Simulation summary

Q: What does MS2 give for IrRh(110) in No. 47 (8.9 Å slab)?
A: The vacuum work function is 5.39 eV.

Q: What does GGA-PBE give for AsB<sub>3</sub>N<sub>2</sub>(100) in No. 12 (16.2 Å slab)?
A: The theoretical VBM–CBM gap is 0.00 eV.

Q: What does r2SCAN+rVV10 give for a 2D sheet of 2H-MoTe<sub>2</sub> (2 monolayers) (remark: doubtful)?
A: The hole effective mass (harmonic mean over directions) is 0.623 m0.

Task: estimate the GGA-PBE result for Si6Ge5C in P1 (remark: doubtful: it includes the strain energy of another functional's geometry).
Answer: alloy formation enthalpy from the Imm2 parent compounds SiGe and SiC 88.60 meV/atom

Task: estimate the SCAN result for Se<sub>I</sub> in Ba<sub>2</sub>I<sub>2</sub>O in No. 72 (with 25% selenium).
Answer: total magnetic moment per cell 1 μ_B and maximum spin magnetic moment on a single atom 0.469 μ_B

Task: estimate the GGA-PBEsol result for CoRuSb<sub>2</sub>Si<sub>2</sub>(11-20) in No. 160 (8.3 Å slab).
Answer: density of states within about 0.2 eV of the Fermi energy 0.554 states/eV per atom

Q: What does GGA-PBEsol give for Cd5HgSeTe5 in P1?
A: The atomic volume is 33.4 Å³/atom.

Task: estimate the SCAN result for neutral Vac<sub>C</sub> (next to 2 Nb and 4 Ti) in CNNbTi in No. 119 (32-site supercell).
Answer: density of states within about 0.4 eV of the Fermi energy 0.381 states/eV per atom

Q: What does DFT-LDA give for AsGa<sub>3</sub>P<sub>2</sub>(11-20) in No. 156 (3.9 Å slab)?
A: The electron affinity χ is 3.99 eV.

Task: estimate the GGA-PBE result for a slab model of the (11-20) surface of As<sub>2</sub>CdSi (thickness t ≈ 8 Å (ordered-cell indices), Sb substitution at the outermost As sites).
Answer: IP 4.67 eV

Task: estimate the PBE+D3(BJ) result for neutral Vac<sub>N</sub> (site 2 of 2) in ordered HfNCl<sub>0.5</sub>Br<sub>0.5</sub> in No. 160 (relative to the pure elements, supercell of 24 atoms) (remark: doubtful).
Answer: E<sub>form</sub> 3.75 eV

Q: What does GGA-PBE give for ordered Hf<sub>0.5</sub>Ti<sub>0.5</sub>Si(010) in No. 26 (15.3 Å slab)?
A: The vacuum work function is 3.63 eV.

Task: estimate the GGA-PBE result for Li<sub>11</sub>Mg in No. 187.
Answer: density of states within about 0.4 eV of the Fermi energy 0.433 states/eV per atom

Q: What does GGA-PBEsol give for a neutral Te vacancy (next to 2 Hf and 1 Ti) in a sheet of HfTiTe4 (36-atom cell)?
A: The thickness t measured between outermost atomic centres is 3.759 Å, the average outward movement of the atoms coordinating the defect site is 0.377 Å and the maximum atomic displacement in the host lattice is 0.408 Å.

Q: What does LAK give for As<sub>3</sub>Nb<sub>5</sub>P<sub>3</sub>Ta in No. 8 (remark: doubtful: it includes the strain energy of another functional's geometry)?
A: The formation enthalpy is -0.83 eV per atom.

Q: What does GGA-PBE give for the (010) surface of In3Al2As4Sb in Cm (6.4 Å film)?
A: The electron affinity χ is 4.73 eV.

Task: estimate the DFT-LDA result for the (010) surface of YSc2In2N5 in Imm2 (9.2 Å film).
Answer: theoretical direct gap E<sub>g</sub>,dir 0.940 eV

Q: What does LAK give for C<sub>4</sub>Ta<sub>3</sub>Zr in No. 221?
A: The density of states within about 0.4 eV of the Fermi energy is 0.276 states/eV per atom.

Q: What does rSCAN give for a 2D sheet of Hf<sub>3</sub>SSe<sub>5</sub> in No. 146 (2 monolayers)?
A: The electron affinity χ is 5.05 eV.

Experiment gives bulk In (phase not stated) a band gap of 0 eV (a metal, no gap).
Task: estimate the r2SCAN+D3(BJ) result for In(10-11) in No. 166 (11.5 Å slab).
Answer: theoretical VBM–CBM gap 0.00 eV

Task: estimate the GGA-PBEsol result for Cu<sub>2</sub>Ni(100) in No. 71 (6.2 Å slab).
Answer: surface formation energy 2.17 J m⁻²

Q: What does GGA-PBE give for a slab model of the (0001) surface of Ag<sub>3</sub>Au (t ≈ 7 Å, outermost Ag atoms replaced with Pt) (remark: doubtful)?
A: The density of states within about 0.2 eV of the Fermi energy is 0.779 states/eV per atom.

Q: What does GGA-PBE give for Ge<sub>2</sub>HfO<sub>8</sub>Sn in No. 8?
A: The unit-cell edge length a is 10.73 Å, the b is 3.896 Å, the cell parameter along the c axis is 7.711 Å, the theoretical density is 6.295 g/cm^3, the mean NN distance is 1.937 Å and the conventional unit cell angle β is 111.0 degrees.

Task: estimate the GGA-PBEsol result for a neutral Hf-on-Zr antisite in Hf2Zr2C3N in R-3m (32-atom cell).
Answer: average outward movement of the atoms coordinating the defect site -0.016 Å and maximum atomic displacement in the host lattice 0.021 Å

In experiments on LiMoO2 (R-3m), a = 2.866, c = 15.474 Å (neutron powder diffraction).
Task: estimate the GGA-PBEsol result for layered LiMoO<sub>2</sub> in No. 166.
Answer: unit-cell edge length a 2.756 Å, cell parameter along the c axis 16.02 Å, theoretical density 6.376 g/cm^3, mean NN distance 2.062 Å and minimum atomic pair distance r<sub>min</sub> 2.046 Å

Task: estimate the GGA-PBEsol result for ordered In<sub>0.5</sub>Al<sub>0.25</sub>Ga<sub>0.25</sub>P<sub>0.5</sub>As<sub>0.5</sub> in No. 5.
Answer: atomic volume 24.0 Å³/atom

Task: estimate the GGA-PBEsol result for Al<sub>2</sub>AsGaSb<sub>2</sub> in No. 44.
Answer: theoretical direct gap E<sub>g</sub>,dir 0.509 eV

Task: estimate the DFT-LDA result for a 2D sheet of SSeSn in No. 12 (3 monolayers).
Answer: electron affinity χ 5.42 eV

Q: What does HSE give for a sheet of MnNiCl4?
A: The theoretical VBM–CBM gap is 3.52 eV.

Q: What does GGA-PBEsol give for Ni4SiGe3 in Pm?
A: The density of states within about 0.4 eV of the Fermi energy is 0.323 states/eV per atom.

Q: What does r2SCAN+D3(BJ) give for a 2D sheet of SeSiZn<sub>3</sub> in No. 156 (1L nanosheet)?
A: The mean NN distance is 2.436 Å, the thickness t measured between outermost atomic centres is 3.933 Å and the unit-cell edge length a is 4.028 Å.

Task: estimate the MACE-MPA-0+D3(BJ) (machine-learned potential) result for neutral Vac<sub>Ga</sub> (next to 1 Ga and 3 Se) in ordered In<sub>0.25</sub>Ga<sub>0.75</sub>Se<sub>0.75</sub>S<sub>0.25</sub> in No. 156 (relative to the pure elements, supercell of 32 atoms).
Answer: E<sub>form</sub> 2.46 eV